Calculated properties

Au₅Cu (P4/mmm) was studied in HSE06, where its lowest optical phonon frequency at Γ (imaginary shown as negative) equals 37.21 cm-1.
Within HSE06, BaZrAsPO₈ (Cm) (ε_biax = -0.8% in the (001) plane) is found to have a calculated E_g (direct) of 6.022 eV.
Within HSE06, CuNiSn (P4/nmm) is found to have a mean density of states in a window of roughly ±0.2 eV centred on E_F of 0.377 states/eV per atom.
Cs2Ti2O5 (C2/m) was studied in SevenNet-0 (machine-learned potential), where its lowest optical phonon frequency at Γ (imaginary shown as negative) equals 39.77 cm-1.
Within HSE06, PbZrF₆ (Fm-3m) is found to have a calculated E_g (direct) of 6.998 eV.
Ba₄Po₃Te (Pm-3m) was studied in PBEsol, where its calculated band gap equals 1.3 eV.
CaAu₂GaAl (I-4m2) was studied in PET-OMAD-S (machine-learned potential), where its stiffness matrix element C44 equals 27.30 GPa and its Poisson's ratio from the Hill-averaged bulk and shear moduli equals 0.391.
HfZrSnS₆ (Cm) was studied in DD-r²SCANH, where its calculated band gap equals 1.8 eV.
Pb₂SbAsO₄I₂ (Amm2) was studied in r2SCAN, where its maximum phonon frequency at Γ (simulation cell) equals 568.9 cm-1.
Within WC, SnSe₂O₆ (P2₁/c) is found to have a cell volume per atom of 15 Å3/atom.
BiSBr (P-1) was studied in LDA, where its cell volume per atom equals 26 Å3/atom. In experiments on BiSBr (Pnma), the volume is 26.00 Å³/atom (diffraction).
Within MACE-MPA-0 (machine-learned potential), ZnInGaTe₂Se₂ (C2) is found to have a polycrystalline shear wave velocity of 1.803 km s⁻¹ and a Debye temperature Θ_D from the average sound velocity of 192.0 K.
Within r²SCAN+D3(BJ), TiReS2Te2 (P3m1) (remark: without LO-TO splitting) is found to have a highest Γ-point phonon frequency of 380 cm-1.
IrPdCuGa (F-43m) (ε_biax = +2% in the (001) plane) was studied in r2SCAN, where its mean density of states in a window of roughly ±0.2 eV centred on E_F equals 0.328 states/eV per atom, its average electron speed at the Fermi level equals 6.104 10⁵ m/s, its E_strained − E_unstrained equals 6.609 meV atom⁻¹ and its average in-plane stress (tensile positive) equals 4.131 GPa.
Mn₃ZnS₂Te₂ (Pm) (+1.2% shear, axes [001] and [010]) was studied in r²SCAN+rVV10, where its maximum spin magnetic moment on a single atom equals 4.429 Bohr magnetons.
GdCuO₂ (P6₃/mmc) was studied in TASK, where its net magnetic moment μ equals 1.8 μ_B/atom.